Computed values

Within r²SCAN+U, Cu₃NiO₆ [R3] is found to have a cell volume per atom of 9.3 A^3/atom.
VSi [P2₁3] was studied in r2SCAN meta-GGA, where its cell volume per atom equals 13.1 A^3/atom.
Within r2SCAN meta-GGA, rubidium niobate [P6₃/mmc] is found to have a cell volume per atom of 14.9 A^3/atom. In the lab, RbNbO3 (P-1) shows a volume of 17.27 Å³/atom (diffraction).
MoMn3As3 [C2/m] was studied in r²SCAN+rVV10, where its cell volume per atom equals 16.6 A^3/atom.
MnCoB [Pmma] was studied in r2SCAN meta-GGA, where its cell volume per atom equals 9.3 A^3/atom.
FeGa₃O₆ [C2/c] was studied in r²SCAN+rVV10, where its cell volume per atom equals 10.6 A^3/atom.
Within r2SCAN meta-GGA, Ti₉N [P3̄m1] is found to have a cell volume per atom of 15.9 A^3/atom.
Y4CN2 [R-3m] was studied in r²SCAN+rVV10, where its cell volume per atom equals 18.1 A^3/atom.
Within r²SCAN+U, KLaFe₁₂O₂₀ [F23] is found to have a cell volume per atom of 14.7 A^3/atom.
Within r2SCAN meta-GGA, Ca₃RuInP₄ [P2₁2₁2] is found to have a cell volume per atom of 22.7 A^3/atom.
ordered Mg₀.₅Zn₀.₅Mn [P3m1] was studied in r2SCAN meta-GGA, where its cell volume per atom equals 16.0 A^3/atom.
ZnWSiN₄ [Pm] was studied in r2SCAN meta-GGA, where its cell volume per atom equals 9.9 A^3/atom.